We ran BLYP on D023 zirconium trialuminide [I4/mmm, No. 139] and found that its formation energy is -0.48 eV atom⁻¹. As measured, ZrAl3 (I4/mmm) has a formation enthalpy of -206.4 kJ/mol (D023 tetragonal (tI16), 298 K, solution calorimetry in liquid Al).
When monoclinic calcium metavanadate (CaV2O6) [C2/m, No. 12] is calculated with LAK, the formation energy is -2.86 eV atom⁻¹. Experimentally, it has a formation enthalpy of -2329.3 kJ/mol (single crystal, 298 K).
We ran RPBE on A15 V3Ir [Pm-3n] and found that its formation energy is -0.50 eV atom⁻¹.
When perovskite potassium magnesium fluoride is calculated with LAK, the formation energy is -3.69 eV atom⁻¹.
When defect chalcopyrite mercury indium selenide is calculated with optB88-vdW, the formation energy is -0.43 eV atom⁻¹.
We ran revPBE+D3 on BaSO4 [Pnma] and found that its formation energy is -2.26 eV atom⁻¹. When BaSO4 (Pnma) is measured, the formation enthalpy is -1465 kJ/mol (298.15 K).
When Cu12Sb4S13 tetrahedrite is calculated with r²SCAN+rVV10, corrected for spin-orbit coupling, the formation energy is -0.31 eV atom⁻¹. As measured, Cu12Sb4S13 (I-43m) has a formation enthalpy of -929.8 kJ/mol (powder, 298 K, EMF with a Cu+ solid electrolyte).
When LuPd3 [Pm-3m] is calculated with PBE+D3, the formation energy is -0.89 eV atom⁻¹.
We ran PBE+D3 on gillespite I (BaFeSi4O10) (remark: D3 may have made this false) and found that its formation energy is -2.65 eV atom⁻¹.
When α-strontium phosphate is calculated with HSE06+D3, the formation energy is -3.14 eV atom⁻¹. As measured, Sr3(PO4)2 (R-3m) has a formation enthalpy of -985.4 kcal/mol, or -3.287 eV/atom (298 K).
When NaIn(TeO3)2 [Pbca] is calculated with r²SCAN0, the formation energy is -1.43 eV atom⁻¹.
When rhombohedral thallium(I) sulfide (Tl2S) [R3, No. 146] is calculated with r²SCAN-L, the formation energy is -0.46 eV atom⁻¹. Experiment gives Tl2S (R-3) a formation enthalpy of -0.328 eV/atom (298 K).
We ran GGA-PBE on orthorhombic cesium tetrachlorocuprate (Cs2CuCl4) [Pnma, No. 62] and found that its formation energy is -1.43 eV atom⁻¹.
When orthorhombic gallium tin sulfide (Ga2Sn2S5) [Pna2_1, No. 33] is calculated with rev-vdW-DF2, the formation energy is -0.65 eV atom⁻¹.
We ran HSE06+D3 on rhombohedral Na3Li(SO4)2·6H2O [R3c, No. 161] and found that its formation energy is -1.48 eV atom⁻¹.
When CoSn-type RhPb is calculated with vdW-DF2, the formation energy is -0.02 eV atom⁻¹. In the lab, RhPb (P6/mmm) shows a formation enthalpy of -33 kJ/mol (high-temperature direct synthesis calorimetry).
We ran optB88-vdW on ferroelectric tin thiohypodiphosphate and found that its formation energy is -0.41 eV atom⁻¹.
When C15 GdIr2 is calculated with RPBE, the formation energy is -0.77 eV atom⁻¹. In the lab, GdIr2 (Fd-3m) shows a formation enthalpy of -210 kJ/mol, or -0.71 eV/atom (powder, direct synthesis calorimetry).
When chalcopyrite MgSiP2 [I-42d] is calculated with optB86b-vdW, the formation energy is -0.45 eV atom⁻¹.
When potassium blue bronze (K3Mo10O30) is calculated with r²SCAN+D3, the formation energy is -2.16 eV atom⁻¹.
When cubic rubidium calcium fluoride is calculated with DFT-LDA, the formation energy is -3.67 eV atom⁻¹.
We ran HSE on tetragonal Rh-Sn compound RhSn2 [I4/mcm, No. 140] and found that its formation energy is -0.52 eV atom⁻¹.
When rhombohedral perovskite cesium germanium chloride is calculated with GGA-PBE, the formation energy is -1.39 eV atom⁻¹.
When Pd3P2S8 [P-3m1] is calculated with GGA-PBEsol, the formation energy is -0.35 eV atom⁻¹.